Computed values

MS2 predicts that Sc2Ge2Te5 (space group P-3m1) has a calculated widest gap in the density of states around EF of 0.770 eV and a calculated energy gap between occupied and unoccupied states of 0.770 eV.
HSE06@PBE predicts that GaAlAs2 (space group Pmn2_1) has a calculated energy gap of 1.60 eV.
DFT (PBE) predicts that substitutional Zr on the Ti site (3-fold site) in Ti3C2Ge (space group P6_3/mmc) (16.7% Zr) has an electronic DOS in a window of about ±0.4 eV centered on the Fermi energy of 0.307 states/eV per atom.
vdW-DF-cx gives C substituting for N (next to 3 Ge and 1 Sn) in SnGe2N4 (space group Imma) (6.25% C) a total magnetic moment per cell of 0.998 μ_B and a largest local magnetic moment (spin contribution) of 0.344 μ_B.
DFT (PBEsol) predicts that sphalerite (ZnS) has an atomic volume of 19.7 Å^3/atom. When it is measured, the volume is 19.84 Å³/atom (diffraction).
RPBE predicts that the (100) facet of h-TiAl2 (9.8 Å film) has an electronic DOS in a window of about ±0.2 eV centered on the Fermi energy of 0.674 states/eV per atom.
r2SCAN meta-GGA gives substitutional Sc on the Ta site in TaNbC2 (space group R-3m) (1 in 8) a lattice parameter a of 3.169 Å, a c lattice constant of 31.02 Å, an average nearest-neighbor distance at the 6-coordinate dopant site of 2.272 Å and a per-atom volume change ΔV/V0 of 0.396 %.
r2SCAN meta-GGA gives a neutral As-on-Cd antisite defect (site 1 of 2) in Cd2SiGeAs4 (space group I-4) (32-atom cell) a mean outward displacement of first-shell atoms from the defect site of -0.040 Å and a largest displacement of a host atom of 0.056 Å.
r2SCAN meta-GGA gives K2Mg2SbAs (space group Imma) a me* of 0.18 m_0.
LAK predicts that Mg2SO (space group P4/mmm) has a calculated direct gap Eg,dir of 4.045 eV.
DFT (PBEsol) gives N substituting for S (site 3 of 3) in Cd4S3Se (space group P3m1) (1 in 12) a lattice parameter a of 4.121 Å, a c lattice constant of 13.57 Å, an average nearest-neighbor distance at the 4-coordinate dopant site of 2.177 Å and a per-atom volume change ΔV/V0 of -2.926 %.
DFT (PBE) gives substitutional Al on the Zn site in zinc blende ZnO (1 in 16) a lattice parameter a of 4.624 Å, an average nearest-neighbor distance at the 4-coordinate dopant site of 1.812 Å and a per-atom volume change ΔV/V0 of -0.324 %.
r2SCAN+D3(BJ) predicts that NbMoS4 (space group Cm) has a lattice parameter a of 12.16 Å, a lattice parameter b of 3.263 Å and a c lattice constant of 5.655 Å.
DFT (PBEsol) gives CdHgSTe (space group P3m1) a lattice parameter a of 4.373 Å, a c lattice constant of 7.179 Å, a crystal density of 6.601 g/cm³, an avg. NN distance rNN of 2.605 Å and a min. internuclear distance of 2.515 Å.
DFT (PBE) gives a (100)-oriented slab of ZrO2 (about 9 Å thick, with Ti for the outermost Zr) an E_vac − E_VBM of 5.99 eV.
DFT (PBE) gives the (001) surface of rock-salt LaSe (space group Fm-3m) (15.3 Å film) an avg. NN distance rNN of 3.002 Å, a distance between the top and bottom atomic planes of the slab of 12.60 Å and a min. internuclear distance of 2.925 Å.
DFT (PBEsol) gives substitutional Hg on the Al site (site 1 of 2) in In5Al2P7 (space group Cm) (1 in 6) a lattice parameter a of 7.078 Å, a lattice parameter b of 4.086 Å, a c lattice constant of 23.41 Å, an average nearest-neighbor distance at the 4-coordinate dopant site of 2.556 Å and a per-atom volume change ΔV/V0 of 0.694 %.
PBE+D3(BJ) predicts that a 2D sheet of Bi2SSe2 (space group R-3m) (1 layer) has an EA of 4.97 eV.
DFT (PBEsol) predicts that the (11-20) facet of TiP-type ZrAs (7.6 Å film) has a work function of 4.10 eV.
DFT (PBEsol) predicts that the (110) facet of Li2CaSi (space group P4/mmm) (5.0 Å film) (remark: doubtful) has an electronic DOS in a window of about ±0.2 eV centered on the Fermi energy of 0.603 states/eV per atom.
DFT (PBEsol) predicts that Al5InSbAs4P (space group Cm) has a me* of 0.15 m_0.
PBE+U predicts that α-MnSO4 has a net magnetic moment μ of 0.83 Bohr magnetons per atom.
DFT (PBEsol) gives the (110) surface of zinc-blende GaP (space group F-43m) (11.5 Å film) an E_surf of 0.89 J/m². In experiments on it, the surface energy is 1.9 J/m² (zinc-blende, (110) face).
r2SCAN meta-GGA gives the (100) facet of WMoC (space group I-4m2) (6.5 Å film) a work function of 4.38 eV.